First-principles data

Ge1 Sn4 Te5 (R-3m) was studied in MACE-MPA-0 (machine-learned potential) (remark: without LO-TO splitting), where its maximum zone-center phonon frequency (no LO-TO splitting) equals 139 cm^-1.
Al3 Ga1 P3 Sb1 (R3m) was studied in DD-RSH-CAM, where its calculated bandgap energy equals 1.2 eV.
In1 P1 S4 (I222) was studied in r²SCAN0, where its calculated smallest direct gap equals 4.273 eV. As measured, In1 P1 S4 (I-4) has a band gap of 3.44 eV.
Within SevenNet-l3i5 (machine-learned potential), Mg4RhNi (P4/mmm) (remark: without LO-TO splitting) is found to have a maximum zone-center phonon frequency (no LO-TO splitting) of 285 cm^-1.